First-principles data

GeSc2STe3 [R3m, rhombohedral], (0001) biaxial strain, ε∥ = +1%, ε⊥ = 0 | r2SCAN+rVV10 (remark: without LO-TO splitting) | maximum zone-center phonon frequency (no LO-TO splitting): 281 cm-1
ScRh2Ag [P4/mmm] | BEEF-vdW | θD from elastic constants: 322.4 K
InAlPAs [R3m, rhombohedral], (0001) biaxial strain, ε = +0.5% | MS2 | atomic volume: 24.4 Å3/atom
BaSrWMoO8 [I-4, tetragonal] | r2SCANh | calculated band gap: 5.44 eV
Ba2ScAsO6 [Fm-3m, cubic] | rVV10 (remark: doubtful: it includes the strain energy of another functional's geometry) | formation enthalpy: -2.77 eV atom⁻¹
FeSi-type RuSi [P213], +1% uniaxial strain along [110] | DFT-PBEsol | calculated Eg^dir: 0.325 eV; vs expt.: unstrained RuSi (P213): band gap 0.26 eV (electrical transport)
AlBN2 [Pm], +1.2% biaxial strain in the (100) plane | rev-vdW-DF2 (remark: without LO-TO splitting) | maximum zone-center phonon frequency (no LO-TO splitting): 1394 cm-1
AlB2N3 [P3m1], -1% biaxial strain in the (11-20) plane | DFT (r2SCAN) (remark: without LO-TO splitting) | maximum zone-center phonon frequency (no LO-TO splitting): 1200 cm-1